According to PBEsol, Li2Ni3SbO8 [R-3m, #166] (ε_biax = +4.5% in the (0001) plane) has a magnetic moment of 0.21 μB/atom.

According to MACE-MPA-0 (machine-learned potential), Sc2AlN3 [P-3m1] (+2% uniaxial strain along [1-100]) (remark: without LO-TO splitting) has a highest Γ-point phonon frequency of 676 cm⁻¹.

According to RPBE, ordered Zr0.5Ti0.5N [R-3m, #166] (remark: doubtful: it includes the strain energy of another functional's geometry) has a formation energy from the elements of -1.51 eV per atom.

According to r2SCAN, Lu4Ti3O12 [R-3] (-3% biaxial strain in the (0001) plane) has a strain energy of 28.06 meV atom⁻¹ and a mean biaxial stress (tension positive) of -13.42 GPa.

At the PBEsol level, YAg2AlH8 [I-4, #82] shows a formation energy from the elements of -0.04 eV per atom.

At the PET-MAD-S 1.6 (machine-learned potential) level, AlN (remark: without LO-TO splitting) shows a highest Γ-point phonon frequency of 734 cm⁻¹. In experiments on AlN (F-43m), the highest zone-centre phonon is 646 cm⁻¹ (film, infrared spectroscopic ellipsometry).

At the PET-MAD-S 1.6 (machine-learned potential) level, TiVZn6 [P4/mmm, #123] (remark: without LO-TO splitting) shows a highest Γ-point phonon frequency of 277 cm⁻¹.

At the LDA level, rock-salt RbCl [Fm-3m, #225] shows a calculated Eg of 4.85 eV. As measured, it has a band gap of 8.2 eV (rocksalt, 80 K, direct, Γ15(3/2)-Γ1 interband threshold, optical absorption).

At the PBE+D3(BJ) level, AlAs (+2.4% strain applied along the [001] axis) shows a reciprocal of the direction-averaged inverse hole effective mass of 0.242 m_0, a strain energy of 3.137 meV atom⁻¹ and a σ_uniaxial (tensile > 0) of 1.877 GPa.

At the EAM (force field) level, PtCu6Al [R-3m, #166] (remark: without LO-TO splitting) shows a highest Γ-point phonon frequency of 294 cm⁻¹.

At the PBE+D3(BJ) level, TlGaSSe [P3m1] (+2.25% biaxial strain in the (0001) plane) shows a volume of 26.8 Å^3/atom.

At the PBE+D3 level, AuTe2I [Pmma, #51] (-0.8% strain applied along the [010] axis) (remark: doubtful) shows a mean density of states in a window of roughly ±0.2 eV centred on EF of 0.172 states/eV per atom.

At the r2SCAN+D3(BJ) level, WSeTe [P6_3mc, #186] (ε_biax = -0.75% in the (0001) plane) shows a calculated direct band gap of 1.496 eV.

According to AM05, Ga2AlPAs2 [P3m1, #156] (ε_biax = -1.5% in the (11-20) plane) (remark: doubtful) has an electron band mass of 0.36 m_0.

According to PBE, a freestanding sheet of TiSeTe (same cell size and shape as HfSeTe) has a ⟨dNN⟩ of 2.672 Å, a vertical distance between the top and bottom atoms of 3.066 Å and an average distance from the Ti site to its 6 nearest neighbors of 2.718 Å.

According to PBE, AuScF4 [R-3m, #166] (remark: doubtful) has a reciprocal of the direction-averaged inverse hole effective mass of 4.591 m_0.